Compound  Symmetry  System  experimental value  Theory  Result
TeMoO6  P4/mmm, #123  pressurized to 4.5 GPa  -  r²SCAN  density 5.043 g/cm3; mean NN distance 1.872 Å; ⟨dNN⟩ (Te site, 5-fold coordination) 1.872 Å
zinc-blende SiSn  -  -  -  PBEsol  density 4.520 g/cm3; mean NN distance 2.597 Å; length of lattice vector a 5.997 Å; ⟨dNN⟩ (Sn site, 4-fold coordination) 2.597 Å
cubic SrTiO3  Pm-3m  -  density = 5.13 g/cm³ (synthetic), a = 3.905 Å (cubic perovskite, single crystal, XRD)  PBE  density 5.007 g/cm3; mean NN distance 2.130 Å; length of lattice vector a 3.933 Å; ⟨dNN⟩ (Ti site, 6-fold coordination) 1.967 Å
NaOH  R3m  -  NaOH (Cmcm): density = 2.03 g/cm³  PBEsol  density 2.197 g/cm3; mean NN distance 1.399 Å; length of lattice vector a 3.760 Å; lattice parameter c 7.407 Å; shortest Na–X distance (X any atom) 2.231 Å
Ni2GeTi  Pmmn, #59  -  -  PBE  density 7.720 g/cm3; mean NN distance 2.505 Å; length of lattice vector a 4.295 Å; unit cell dimension b 5.442 Å; lattice parameter c 4.378 Å; ⟨dNN⟩ (Ti site, 6-fold coordination) 2.562 Å
Hg4S2SeTe  P3m1, #156  P3m1 ordered phase, 30% dissimilar pairs  -  PBE  density 7.339 g/cm3; mean NN distance 2.653 Å; length of lattice vector a 4.401 Å; lattice parameter c 28.95 Å
Mg3Ag  P63/mmc  -  a = 4.88, c = 7.79 Å  PBE  density 3.719 g/cm3; mean NN distance 3.007 Å; length of lattice vector a 6.156 Å; lattice parameter c 4.919 Å; ⟨dNN⟩ (Ag site, 12-fold coordination) 3.044 Å
Mg2SnHgO4  R3m  -  -  PBE+D3(BJ)  density 6.071 g/cm3; mean NN distance 2.166 Å; length of lattice vector a 3.297 Å; lattice parameter c 37.64 Å; ⟨dNN⟩ (Sn site, 6-fold coordination) 2.138 Å